Computed values

DFT (LDA) predicts that ordered PtS0.5Se1.5 (P21/m) has an energy of formation of -0.40 eV per atom.
DFT (LDA) gives ZrSiC2 (P3m1) (remark: doubtful: it includes the strain energy of another functional's geometry) an energy of formation of -0.04 eV per atom.
rVV10 predicts that AlB2P3 (P3m1) has an energy of formation of 0.01 eV per atom.
DFT-PBE predicts that KLiTi4O8 (F-43m) has an energy of formation of -2.69 eV per atom.
rev-vdW-DF2 predicts that Ge2VSbSe5 (P3m1) has an energy of formation of -0.32 eV per atom.
DFT-PBE predicts that MgCu2O3 (Imm2) has an energy of formation of -1.13 eV per atom.
Experimentally, AgGaTe2 (I-42d) has a formation enthalpy of -140.2 kJ/mol. DFT-PBE gives AgGaTe2 (C2/m) (remark: doubtful: it relaxed to a cell whose proportions differ from the given one's by over 8%) an energy of formation of -0.14 eV per atom.
MACE-MPA-0 (machine-learned potential) predicts that ScTi3O4 (Cmmm) has an energy of formation of -2.63 eV per atom.
DFT-PBE predicts that KVO2 (P4/mmm) has an energy of formation of -1.06 eV per atom.
Measurements on TiFeO3 (R-3) find a formation enthalpy of -1246.4 kJ/mol (298 K). DFT (LDA) predicts that TiFeO3 (R3c) (remark: not the ground state) has an energy of formation of -2.51 eV per atom.
DFT-PBE predicts that LaCo9P4 (I4/mcm) has an energy of formation of -0.47 eV per atom.
DFT-PBE gives LiZn (R-3m) an energy of formation of -0.09 eV per atom.
Measurements on LaFeO3 (Pnma) find a formation enthalpy of -1351 kJ/mol (compiled experimental thermochemistry). DFT-PBE predicts that LaFeO3 (R3m) has an energy of formation of -2.36 eV per atom.
SCAN predicts that ordered Ta0.5Nb0.5P (P3m1) (remark: doubtful: it includes the strain energy of another functional's geometry) has an energy of formation of -0.14 eV per atom.
DFT-PBE predicts that CaCdF4 (P4/mmm) has an energy of formation of -3.05 eV per atom.
PET-OMat-S (machine-learned potential) predicts that CoNi (P4/nmm) has an energy of formation of 0.00 eV per atom.
DFT-PBEsol predicts that SrCaZr2O6 (P4/mmm) has an energy of formation of -3.30 eV per atom.
rVV10 gives SbBN2 (P-6m2) an energy of formation of 1.44 eV per atom.
SCAN gives HfGeO4 (Pmmn) (remark: doubtful: it includes the strain energy of another functional's geometry) an energy of formation of -2.63 eV per atom.
DFT-PBEsol predicts that SrCaRu2O6 (I-42m) has an energy of formation of -1.90 eV per atom.
PET-OMAD-S (machine-learned potential) predicts that Zn3STe2 (P-3m1) has an energy of formation of -0.25 eV per atom.
PET-OMat-S+D3(BJ) (machine-learned potential) gives YScGaN3 (Imm2) an energy of formation of -1.31 eV per atom.
DFT-r2SCAN predicts that MnRu3 (P4/mmm) (remark: doubtful: it includes the strain energy of another functional's geometry) has an energy of formation of 0.02 eV per atom.
vdW-DF-C09 gives MoAs2 (I4/mmm) an energy of formation of 0.03 eV per atom.